Computed values

Fe4SnSi3 in R3 (uniaxial strain ∥ [0001]: +0.5%) was studied in PBE, where its average lateral strain equals -0.132 %. Within PBE, GeSiN2O in P2_1 ((100) plane strained biaxially by -3%) is found to have a harmonic average of the effective mass of holes over crystal directions of 1.691 m0, a strain energy Es of 17.11 meV/atom and a mean in-plane stress (negative in compression) of -6.771 GPa. BiFe2SbO6 in Cm ((100) plane strained biaxially by -1%) was studied in PW91 (remark: doubtful), where its average DOS within approximately ±0.2 eV of the Fermi level equals 0.150 states/eV per atom and its degree of spin polarisation around EF equals -15.73 %. Within PBE, KRbY2Cd2As4 in Cm is found to have a theoretical band gap Eg of 0.77 eV. rhombohedral Ba2BiTaO6 ((0001) plane strained biaxially by +1%) was studied in PBEsol, where its lattice parameter a equals 6.149 Å, its lattice constant c equals 14.51 Å, its crystal density equals 7.976 g/cm³, its average nearest-neighbor distance ⟨dNN⟩ equals 2.183 Å, its smallest first-neighbour distance of barium equals 2.736 Å and its maximum first-shell Ba–neighbour separation r_max equals 3.099 Å. Within GFN1-xTB (tight binding), Ti3SnC4 in P-43m (remark: without LO-TO splitting) is found to have a maximum zone-center phonon frequency (no LO-TO splitting) of 694 cm^-1. Co3NiCu4 in C2 ((100) plane strained biaxially by -0.5%) was studied in PBEsol, where its magnetic moment per atom equals 0.63 μB per atom. Li2SrTa2Se7 in I4/mmm was studied in r2SCAN, where its volume per atom equals 23.3 Å3/atom. Measurements on unstrained Na3AlP2 (Ibam) find a volume of 22.63 Å³/atom (diffraction). Within PBEsol, Na3AlP2 in C2/c ((001) plane strained biaxially by -1.5%) (remark: doubtful: it relaxed to a cell whose proportions differ from the given one's by over 8%) is found to have a volume per atom of 21.7 Å3/atom. Within AM05, Y2ScAlO6 in P-6m2 is found to have an electron effective mass of 0.90 m0. HfZrO4 in P2_1 was studied in PET-MAD-S 1.6+D3(BJ) (machine-learned potential), where its volume per atom equals 11.6 Å3/atom. HfNbCN in P3m1 (in the HfZrCN lattice) was studied in PBE, where its product of resistivity and electron mean free path in the ab plane equals 45.38 10⁻¹⁶ Ω m² and its product of resistivity and electron mean free path along the c direction equals 17.96 10⁻¹⁶ Ω m². Within PET-OMat-S (machine-learned potential), InBN2 in P3m1 is found to have a volume per atom of 10.8 Å3/atom. Experimentally, TiRu (Pm-3m) has a volume of 14.42 Å³/atom (diffraction). CsCl-type TiRu was studied in PBEsol, where its volume per atom equals 14.1 Å3/atom. In2GaAs3 in P3m1 was studied in LDA, where its volume per atom equals 25.8 Å3/atom. Within PET-OMat-S (machine-learned potential), WHfSTe3 in P3m1 (remark: doubtful: it includes the strain energy of another functional's geometry) is found to have a formation energy from the elements of -0.55 eV atom⁻¹. Within PBE+D3(BJ), Al2NP in P3m1 ((11-20) plane strained biaxially by -1%) is found to have a theoretical band gap Eg of 0.00 eV. SrPbZrTiO6 in Pmm2 was studied in MACE-MPA-0 (machine-learned potential), where its formation energy from the elements equals -2.93 eV atom⁻¹. MoCr2Si6 in C222 ((010) plane strained biaxially by +1%) was studied in PBEsol, where its volume per atom equals 12.4 Å3/atom. Within PBE, MgSnN2 in P-4m2 is found to have a K0 of 124 GPa. Measurements on CuInS2 (I-42d) find a highest zone-centre phonon of 328 cm⁻¹ (infrared spectroscopy). Within PBEsol, CuAu-ordered CuInS2 in P-4m2 (remark: without LO-TO splitting) is found to have a maximum zone-center phonon frequency (no LO-TO splitting) of 301 cm^-1. Zr2Ta3C2N3 in I4mm was studied in r2SCAN (remark: doubtful: it includes the strain energy of another functional's geometry), where its formation energy from the elements equals -1.17 eV atom⁻¹. Within SCAN, NaCoO2 in Pmmn is found to have a largest single-site spin moment (m_max) of 1.842 μ_B. RuTa3O8 in Cmmm was studied in PBE, where its crystal density equals 9.064 g/cm³, its average nearest-neighbor distance ⟨dNN⟩ equals 2.017 Å, its lattice parameter a equals 6.892 Å, its b equals 6.912 Å, its lattice constant c equals 5.937 Å and its Ta-site bond length averaged over the 6 nearest neighbours equals 2.030 Å. Within PBEsol, CoCuAl in F-43m is found to have a volume per atom of 13.6 Å3/atom. Within PBEsol, SiO2 in I4_1/amd (remark: doubtful) is found to have an energy difference ΔE with respect to the P1 phase of 90.92 meV/atom. HfNb3N4 in Pm-3m was studied in PET-OMAD-S (machine-learned potential), where its volume per atom equals 10.7 Å3/atom. Within MACE-MPA-0 (machine-learned potential), Mn2CoNiGe2 in P-6m2 is found to have a formation energy from the elements of -0.24 eV atom⁻¹. Mg2PBr in R3m (in the Mg2PI lattice) was studied in HSE06@PBE, where its theoretical direct band gap equals 1.227 eV. Ti2Au3In3 in Amm2 (at 1.5 GPa) was studied in PBEsol, where its volume per atom equals 18.1 Å3/atom. Within PET-OMAD-S (machine-learned potential), Sc5GaN6 in P-6m2 (remark: without LO-TO splitting) is found to have a maximum zone-center phonon frequency (no LO-TO splitting) of 676 cm^-1. SnGe4SeTe4 in Cm ((010) plane strained biaxially by +2%) was studied in r2SCAN, where its lattice parameter a equals 7.949 Å, its b equals 4.162 Å, its lattice constant c equals 17.63 Å, its crystal density equals 5.719 g/cm³, its average nearest-neighbor distance ⟨dNN⟩ equals 2.782 Å and its smallest first-neighbour distance of tellurium equals 2.821 Å.